Formula & Space group & System & Method & Remark & Result & measured \\
\hline
Li$_2$CaThTe$_4$ & P2/m, No. 10 & neutral vacant Li site ($\mathrm{Va_{Li}}$) (site 2 of 2), 32-atom simulation cell & DFT-HSE06 & - & calculated largest energy gap near the Fermi level 1.508 eV; calculated energy separation between the highest filled and lowest empty states 0.000 eV & - \\
Ba$_4$P$_2$S & I4$_1$/amd, No. 141 & - & DFT-PBEsol & - & calculated largest energy gap near the Fermi level 1.037 eV; calculated energy separation between the highest filled and lowest empty states 1.037 eV & - \\
RbCu2Br3 & Cmcm & neutral Cu vacancy, 24-atom cell & DFT-HSE06 & - & calculated largest energy gap near the Fermi level 3.122 eV; calculated energy separation between the highest filled and lowest empty states 0.147 eV; total magnetic moment per cell 1 μB; max. atomic spin moment m$_s$ 0.186 μB & - \\
InFeB$_2$O$_6$ & R$\bar{3}$, No. 148 & Zn dopant on an In site ($\mathrm{Zn_{In}}$), site fraction 1/4 & r2SCAN+rVV10 & not the ground state & calculated largest energy gap near the Fermi level 1.354 eV; calculated energy separation between the highest filled and lowest empty states 0.000 eV & - \\
zinc-blende ZnO & - & Cd dopant on a Zn site ($\mathrm{Cd_{Zn}}$), site fraction 1/16 & r2SCAN+rVV10 & - & calculated largest energy gap near the Fermi level 0.964 eV; calculated energy separation between the highest filled and lowest empty states 0.964 eV & undoped ZnO (zinc blende, F-43m): band gap 3.27 eV \\
Sr$_4$Hf$_3$ZrO$_{12}$ & P$\bar{1}$, No. 2 & Y dopant on a Sr site ($\mathrm{Y_{Sr}}$) (site 2 of 2), site fraction 1/8 & r2SCAN+D3(BJ)-ATM & - & calculated largest energy gap near the Fermi level 4.745 eV; calculated energy separation between the highest filled and lowest empty states 0.000 eV & - \\
VSe & Cmcm, No. 63 & Sn dopant on a vanadium site ($\mathrm{Sn_{V}}$), site fraction 1/16 & HISS & - & calculated largest energy gap near the Fermi level 2.372 eV; calculated energy separation between the highest filled and lowest empty states 2.372 eV; total magnetic moment per cell 3 μB; max. atomic spin moment m$_s$ 2.716 μB & - \\
Ba3V2O8 & R-3m & Zr substituting for Ba (6-fold site), 16.7% Zr & GW (G0W0 from r2SCAN) & doubtful: the cells may differ in a second way, such as a distortion that only some of them made, so their differences needn't come from the stated change & calculated largest energy gap near the Fermi level 2.868 eV; calculated energy separation between the highest filled and lowest empty states 2.830 eV & undoped Ba3V2O8 (R-3m): band gap 3.57 eV (powder, UV-vis diffuse reflectance) \\
CaV$_2$O$_6$ & C2/m, No. 12 & C dopant on an O site ($\mathrm{C_{O}}$) (site 3 of 3), site fraction 1/18 & MVS & - & calculated largest energy gap near the Fermi level 1.230 eV; calculated energy separation between the highest filled and lowest empty states 1.230 eV & - \\
Ga2S3 & I41md & Co substituting for Ga, 1 in 16 & DFT-r2SCAN & doubtful & calculated largest energy gap near the Fermi level 1.143 eV & undoped Ga2S3 (α): optical gap 3.42 eV (77 K) \\
Mg$_3$Nb$_6$O$_{11}$ & P$\bar{3}$m1, No. 164 & - & DFT-HSE06 & - & calculated largest energy gap near the Fermi level 1.223 eV; calculated energy separation between the highest filled and lowest empty states 1.223 eV & - \\
BaWO4 & C2/c & - & HISS & - & calculated largest energy gap near the Fermi level 7.276 eV; calculated energy separation between the highest filled and lowest empty states 7.276 eV & - \\